TeSe [#123]
functional: DFT-PBEsol
volume: 26.5 Å³/atom

Al3B3N5As [#156]
functional: rev-vdW-DF2
remark: doubtful: the cells may differ in a second way, such as a distortion that only some of them made, so their differences needn't come from the stated change
volume: 10.4 Å³/atom

NiPt2Fe [#123], uniaxial strain ∥ [001]: +2.4%
functional: DFT-PBE
volume: 13.8 Å³/atom

SiC [#156]
functional: MACE-MPA-0 (machine-learned potential)
volume: 10.6 Å³/atom
observed: SiC (24-layer polytype, R3m): volume 10.37 Å³/atom (diffraction)

NbScO4 [#65]
functional: PET-OMat-S (machine-learned potential)
volume: 12.3 Å³/atom

ZrCa2TeO6 [#12]
functional: DFT-PBE
volume: 13.9 Å³/atom

cubic Ag2O [Pn-3m]
functional: DFT-PBE
volume: 18.9 Å³/atom
observed: volume 17.50 Å³/atom (diffraction)

Sb2Se3 [#62], -1.5% isotropic strain within the (100) plane
functional: PET-MAD-S 1.6+D3(BJ) (machine-learned potential)
volume: 27.5 Å³/atom
observed: unstrained Sb2Se3 (Pnma): volume 27.09 Å³/atom (diffraction)

BN [#42], +0.75% isotropic strain within the (010) plane
functional: rev-vdW-DF2
volume: 9.1 Å³/atom
observed: unstrained BN (F-43m): volume 5.91 Å³/atom (diffraction)

In2BSb3 [#44]
functional: PBE+D3(BJ)
volume: 28.5 Å³/atom

rock-salt SrSe [Fm-3m]
functional: MACE-MPA-0 (machine-learned potential)
volume: 31.2 Å³/atom
observed: volume 30.23 Å³/atom (diffraction)

Rb3Na2Br5 [I4/mmm], +4.5% biaxial strain in the (001) plane
functional: RPBE
volume: 43.7 Å³/atom

AlLaO3 [#194]
functional: DFT-PBEsol
volume: 13.4 Å³/atom
observed: AlLaO3 (Pm-3m): volume 11.11 Å³/atom (diffraction)

CSi3O8 [Fmm2]
functional: DFT (LDA)
volume: 15.2 Å³/atom

Sn2SeTe [R-3m]
functional: rev-vdW-DF2
volume: 29.7 Å³/atom

Ba2YNbO6 [Fm-3m], -0.75% uniaxial strain along [111]
functional: DFT-PBE
volume: 15.3 Å³/atom
observed: unstrained Ba2YNbO6 (Fm-3m): volume 14.99 Å³/atom (diffraction)

GaCuSSe [#156]
functional: PBE+D3(BJ)
volume: 21.2 Å³/atom

AgHgAsS3 [Cc]
functional: DFT (LDA)
volume: 20.6 Å³/atom
observed: volume 21.86 Å³/atom (diffraction)

ordered Sn0.25Ge0.25Si0.5O2 [#1], uniaxial strain ∥ [001]: -0.8%
functional: DFT-PBE
volume: 17.6 Å³/atom

LuYLa2O6 [#6], +1.6% isotropic strain within the (100) plane
functional: DFT-PBE
volume: 15.2 Å³/atom

VHfO4 [#65]
functional: DFT-PBEsol
volume: 11.0 Å³/atom

PtIrTaW [#25], at p = 12 GPa
functional: DFT (r2SCAN)
volume: 15.0 Å³/atom

In4N3P [P3m1]
functional: DFT-PBEsol
volume: 17.6 Å³/atom

CaCu2Si2 [I4/mmm]
functional: DFT-PBEsol
volume: 15.8 Å³/atom
observed: volume 16.32 Å³/atom (diffraction)